With DFT (PBEsol), we obtain for the (110) surface of silica (SiO2) in C222_1, #20 (4.4 Å thick film) an electron affinity of 2.90 eV. Experiment gives SiO2 (phase not stated) an electron affinity of 0.9 eV. With DFT (PBE), we obtain for the (100) surface of Re2RuPtSi2 in Pmn21 (3.9 Å film) a work function of 4.78 eV. With DFT (PBEsol), we obtain for the RuCoSi2(001) surface in P2_1, #4 (13.7 Å thick film) a density of states within about 0.2 eV of the Fermi level of 0.529 states/eV per atom, a spin polarisation near the Fermi level of -6.47 % and a largest spin moment on one atom of 0.515 μB. Calculations on Sr2RuNbO6 in I4/m, #87 with HSE03 yield a largest spin moment on one atom of 0.631 μB. Calculations on B3P2N in Cmc2_1, #36 with r2SCAN meta-GGA yield a computed band gap of 1.89 eV. Calculations on an isolated sheet of ordered W0.5Mo0.5O3 in Pm, #6 (2L) with DFT-LDA yield a computed band gap of 0.60 eV. Calculations on TaVO5 in P2_1/m, #11 with DFT (PBE) yield a lattice constant a of 3.971 Å, a lattice constant b of 3.733 Å, a lattice constant c of 12.45 Å, a density of 5.612 g/cm³, a mean distance to the nearest neighbour of 1.791 Å and a β of the conventional cell of 90.16 °. Calculations on the (010) surface of Cu2ClI in Pmc21 (7.0 Å film) with PBE+D3(BJ) (remark: doubtful: it includes the strain energy of another functional's geometry) yield a surface energy of 0.10 J/m². Calculations on the ordered TlCl0.5Br0.5(11-20) surface in R-3m, #166 (9.1 Å thick film) with r2SCAN meta-GGA yield an ionization energy of 5.73 eV. With PBE+D3(BJ), we obtain for CsPbI2Cl in P4/mmm, #123 a formation energy of -1.38 eV per atom. Calculations on Li4H8O4Br3Cl in Pm, #6 with DFT (PBEsol) yield a bulk modulus of 28 GPa. Calculations on the (11-20) surface of GaAlAsSb in P3m1 (6.2 Å film) with PET-OMat-S (machine-learned potential) yield a surface energy of 0.49 J/m². With PBE0@PBE, we obtain for the polar orthorhombic zirconia(100) surface (10.6 Å thick film) a computed smallest direct gap of 6.383 eV. Measurements on bulk ZrO2 (monoclinic, P21/c) find a smallest direct gap of 5.3 eV (electron energy loss spectroscopy). With DFT (PBEsol), we obtain for the SiGe2N4(010) surface in P2_1/m, #11 (6.0 Å thick film) a surface energy of 2.28 J/m². With HSE06@PBE, we obtain for an isolated sheet of gallium(II) sulfide (GaS) in R-3m, #166 (2L) an ionization energy of 6.41 eV. In experiments on GaS (P63/mmc), the ionisation energy is 6.5 eV. With r2SCAN meta-GGA, we obtain for the neutral Ni self-interstitial in G-phase Ti6Ni16Ge7 (29-atom cell, chemical potentials of the pure elements) a formation energy of -0.17 eV. Calculations on N substituting for O (6-fold site) in A-type Y2O3 in P-3m1 (under +1% of biaxial strain in the (0001) plane, 1 in 18) with DFT (PBE) yield a lattice constant a of 3.705 Å, a lattice constant c of 5.852 Å, a mean distance from the doped site to its 6 nearest neighbours of 2.611 Å and a change in volume per atom of 0.254 %. With r2SCAN meta-GGA, we obtain for a N dopant on an O site (3-fold site) in monoclinic barium bismuthate in C2/m, #12 (16.7% N-doped) a density of states within about 0.4 eV of the Fermi level of 0.123 states/eV per atom. Calculations on the Sr2InSbN4(100) surface in C2/m, #12 (11.6 Å thick film) with WC (remark: doubtful: it includes the strain energy of another functional's geometry) yield a surface energy of 1.93 J/m². With PET-OMAD-S (machine-learned potential), we obtain for molybdenum phosphide (MoP) in P-6m2, #187 a volume of 14.1 Å³ per atom. When it is measured, the volume is 14.35 Å³/atom (diffraction). With PBE+rVV10L, we obtain for an isolated sheet of Al4Te2SeS (remark: doubtful) an ionization energy of 4.98 eV. Calculations on the (11-20) surface of NaAuTe in P63/mmc (9.4 Å film) with DFT (PBE) yield a surface energy of 0.14 J/m². Calculations on the face-centered cubic aluminum(001) surface (4.0 Å thick film) with DFT-LDA yield a density of states within about 0.2 eV of the Fermi level of 0.501 states/eV per atom. With PBE0, we obtain for InAlN2 in P3m1 a computed band gap of 1.94 eV. Measurements on Al0.5In0.5N (alloy, wurtzite, P63mc) find an optical gap of 2.56 eV (film, sputtered on sapphire, degenerate n-type 10^20-10^21 cm-3, Burstein-Moss shifted).